Simulation summary

Calculations on TaCoSi (P4/nmm) with PBEsol yield a volume of 15.0 Å³/atom.

Calculations on HfTi2Al2N5 (R-3m) with PBEsol yield a density of states within about 0.2 eV of the Fermi level of 0.252 states/eV per atom.

With r2SCAN, we obtain for WSnS4 (Cm, No. 8) (lattice fixed to that of WSnSe4) a density of states within about 0.2 eV of the Fermi level of 0.291 states/eV per atom.

Calculations on Mo4Ru6CoNi (Cm, No. 8) (-0.75% strain applied along the [001] axis) with r2SCAN yield a volume of 13.7 Å³/atom.

Calculations on Sr2CdGeN (P21/m) with LDA yield a density of states within about 0.2 eV of the Fermi level of 0.471 states/eV per atom.

With MACE-MPA-0 (machine-learned potential), we obtain for Pd6Co (C2/m, No. 12) a formation energy of 0.01 eV/atom.

With PBEsol, we obtain for Pd3Pt2Fe3 (R-3m) (remark: not the ground state) a formation energy of -0.02 eV/atom.

With optPBE-vdW, we obtain for Mg4La4BiP3O2 (Amm2, No. 38) a volume of 20.9 Å³/atom.

Calculations on Mo2Co3Si Laves phase with optB88-vdW (remark: doubtful: it includes the strain energy of another functional's geometry) yield a formation energy of -0.26 eV/atom.

Calculations on MnBiO4 (I41/amd) (spins parallel) with PBEsol+SOC yield a net magnetic moment of 0.33 μB/atom.

With r2SCAN, we obtain for Cu2GaAlSe4 (Aem2) (+1.2% biaxial strain in the (001) plane) an energy relative to the unstrained cell of 1.499 meV/atom and a mean in-plane stress, positive in tension of 0.945 GPa.

Calculations on SrSi4O9 (P-6c2, No. 188) with r2SCAN yield a density of 3.421 g/cm³, a mean distance to the nearest neighbour of 1.701 Å, a lattice constant a of 6.400 Å, a lattice constant c of 9.415 Å and a mean distance from the Sr site to its 6 nearest neighbours of 2.677 Å.

Calculations on In2AlSb3 (Cmcm) with r2SCAN (remark: doubtful: it relaxed to a cell whose proportions differ from the given one's by over 8%) yield a density of states within about 0.4 eV of the Fermi level of 0.508 states/eV per atom and an energy relative to the I4/mmm order of -6.890 meV/atom.

With rev-vdW-DF2, we obtain for Sb4Te3 (R-3m) (-0.75% biaxial strain in the (0001) plane) a volume of 32.0 Å³/atom. In the lab, unstrained Sb4Te3 (R-3m) shows a volume of 31.50 Å³/atom (293 K, diffraction).

With rev-vdW-DF2, we obtain for BiInS3 (Cmc2_1, No. 36) an onset of strong absorption (10 per μm) of 2.251 eV, a reflectance at 589 nm of 36.31 %, a refractive index at 589 nm of 4.019, an extinction coefficient at 589 nm of 0.226, a refractive index at 193 nm of 1.338 and an extinction coefficient at 193 nm of 1.653.

Calculations on SrCdSSe (R3m, No. 160) with B1WC yield a calculated smallest direct gap of 2.769 eV.